{"compound": "ordered TaW0.5Mo2.5N4", "space_group": "P3m1, #156", "system": "P dopant on a N site (site 3 of 8), x_P = 12.5%", "method": "rev-vdW-DF2", "mean density of states in a window of roughly ±0.4 eV centred on E_F [states/eV per atom]": 0.413}
{"compound": "Bi1 Cu2 F4 S2 Sb1", "space_group": "Amm2, #38", "method": "PBEsol", "harmonic average of the effective mass of holes over crystal directions [m_0]": 0.692, "highest zone-center phonon frequency of the computed cell [cm^-1]": 460.6}
{"compound": "Hf3 Pt1 S4 Te4", "space_group": "P2/m, #10", "method": "rVV10", "wavenumber of the lowest-lying optical phonon at the Brillouin zone centre (negative if imaginary) [cm^-1]": 27.77}
{"compound": "Ag12 Ga1 Zn3", "space_group": "P4/mmm, #123", "system": "neutral missing Ag atom (site 5 of 5), simulation box of 32 atoms", "method": "HSE06", "mean density of states in a window of roughly ±0.4 eV centred on E_F [states/eV per atom]": 0.242}
{"compound": "Fe1 Pt2 Zr5 (100) surface", "space_group": "Pbam, #55", "system": "t_film = 7.2 Å", "method": "LDA", "vacuum work function [eV]": 2.8}
{"compound": "Be1 Se4 Zn3 (11-20) surface", "space_group": "R3m, #160", "system": "t_film = 7.8 Å", "method": "HISS", "conduction band minimum below the vacuum level [eV]": 3.1}
{"compound": "ordered Al0.25Ga0.75SF", "space_group": "P3m1, #156", "method": "rVV10", "calculated E_g [eV]": 2.9}
{"compound": "Pd2 Se3 (010) surface", "space_group": "Pbcn, #60", "system": "t_film = 13.0 Å", "method": "r2SCAN", "mean density of states in a window of roughly ±0.2 eV centred on E_F [states/eV per atom]": 0.574}
{"compound": "MgHg2Zn2S5", "space_group": "R3m", "method": "LMBJ", "calculated width of the largest electronic gap close to E_F [eV]": 1.876, "calculated E_gap (HOMO-LUMO) [eV]": 1.876}
{"compound": "N1 Ti6", "space_group": "P-31m, #162", "system": "neutral missing Ti atom, simulation box of 28 atoms", "method": "HISS", "mean density of states in a window of roughly ±0.4 eV centred on E_F [states/eV per atom]": 0.451}
{"compound": "Y2NiZn", "space_group": "P4/mmm", "method": "PBEsol", "Debye temperature from elastic constants [K]": 294.3}
{"compound": "Mg1 Pb4 S2 Se3 (11-20) surface", "space_group": "R3m, #160", "system": "t_film = 4.2 Å", "method": "LDA", "remark": "doubtful: the cells may differ in a second way, such as a distortion that only some of them made, so their differences needn't come from the stated change", "conduction band minimum below the vacuum level [eV]": 3.4}
{"compound": "Pt1 Si2 Ti1 (100) surface", "space_group": "Pmn21, #31", "system": "t_film = 8.0 Å", "method": "r2SCAN+SOC", "mean density of states in a window of roughly ±0.2 eV centred on E_F [states/eV per atom]": 0.435}
{"compound": "ordered Al0.75Ga0.25GeSe", "space_group": "Pm, #6", "method": "r2SCAN+D3(BJ)", "bulk modulus B [GPa]": 37}
{"compound": "LaTiSi", "space_group": "P4/nmm", "method": "SCAN+rVV10", "volume per atom [Å³/atom]": 22}
{"compound": "Cl2 Pt1 Te1", "space_group": "P-1, #2", "system": "atomically thin sheet, 1L nanosheet", "method": "HSE06+BSE", "E_b (lowest direct exciton) [eV]": 0.782, "energy of the first bright exciton [eV]": 1.518}
{"compound": "Hf3Zr2Se6Te4", "space_group": "P3m1", "system": "Ta substituting for Zr (site 1 of 2), 1 in 6", "method": "rVV10", "substitutional energy [eV]": 2.0}
{"compound": "Hf1 Pt4 Sb4 Zr2", "space_group": "I-42m, #121", "system": "neutral missing Zr atom, 33-atom cell, chemical potentials of the pure elements", "method": "HSE06", "remark": "doubtful: it includes the strain energy of another functional's geometry", "formation energy [eV]": 5.0}
{"compound": "In3 P2 Sb1", "space_group": "Cm, #8", "system": "Ga dopant on an In site (site 1 of 6), on 1 of 18 sublattice sites", "method": "HSE06", "remark": "doubtful: it includes the strain energy of another functional's geometry", "substitutional energy [eV]": 0.1}
{"compound": "Ag2 Fe1 La5 (010) surface", "space_group": "Pbam, #55", "system": "t_film = 18.3 Å", "method": "HSE06", "vacuum work function [eV]": 3.0}
{"compound": "Fr3KBrCl3", "space_group": "Amm2", "method": "PBEsol", "remark": "doubtful", "harmonic average of the effective mass of holes over crystal directions [m_0]": 1.351}
{"compound": "Ge1 La8 S3 Se4", "space_group": "R-3m, #166", "system": "neutral missing Se atom (site 1 of 2), 32-atom cell, chemical potentials of the pure elements", "method": "HSE06", "remark": "doubtful: it includes the strain energy of another functional's geometry", "formation energy [eV]": 4.4}
{"compound": "A7 Sb", "measured": "C11 = 101.3 GPa (single crystal, 295 K), C12 = 30.9 GPa (295 K, quoted from Pace et al.), C13 = 26.1 GPa (trigonal, single crystal, 293 K), C33 = 42.7 GPa (trigonal, single crystal, 298 K, adiabatic), C44 = 39.3 GPa (single crystal, 295 K)", "method": "PBEsol", "C11 [GPa]": 96.87, "C12 [GPa]": 27.45, "C13 [GPa]": 25.84, "C33 [GPa]": 48.29, "C44 [GPa]": 40.52}
{"compound": "Ag1 Al1 S2 (11-20) surface", "space_group": "R-3m, #166", "system": "t_film = 12.3 Å", "method": "r2SCAN+D3(BJ)", "conduction band minimum below the vacuum level [eV]": 4.0}
{"compound": "Al1 Cu1 Ge1", "space_group": "F-43m, #216", "system": "neutral Al interstitial, simulation box of 24 atoms", "method": "PBEsol", "mean density of states in a window of roughly ±0.4 eV centred on E_F [states/eV per atom]": 0.282}
{"compound": "Hf2Zr2Al3", "space_group": "Cmmm", "system": "neutral Hf vacancy, 28-atom cell, from the pure elements", "method": "PET-OMAD-S (machine-learned potential)", "formation energy [eV]": 2.1}
{"compound": "K1 Nb1 O3", "space_group": "Pm-3m, #221", "method": "MN12-SX", "calculated E_g [eV]": 3.1}
{"compound": "As2 Ca1 O8 V1", "space_group": "C2/m, #12", "method": "HSE06", "maximum local spin moment [Bohr magnetons]": 0.853}
{"compound": "C1 Hf3 N2 Zr1 (11-20) surface", "space_group": "R3m, #160", "system": "t_film = 8.0 Å", "method": "r2SCAN", "E_surf [J/m^2]": 2.6}
{"compound": "C1 Cr2 La2 Si2 (100) surface", "space_group": "I4/mmm, #139", "system": "t_film = 9.9 Å", "method": "r2SCAN", "E_surf [J/m^2]": 1.0}
{"compound": "Hf2Pt3S7Se3", "space_group": "Cm", "system": "sheet, 2 layers", "method": "r2SCAN+D3(BJ)", "harmonic average of the effective mass of holes over crystal directions [m_0]": 0.259}
{"compound": "At4 Ba4 Pb1", "space_group": "C2/m, #12", "method": "HSE06", "calculated minimum direct energy gap [eV]": 0.767}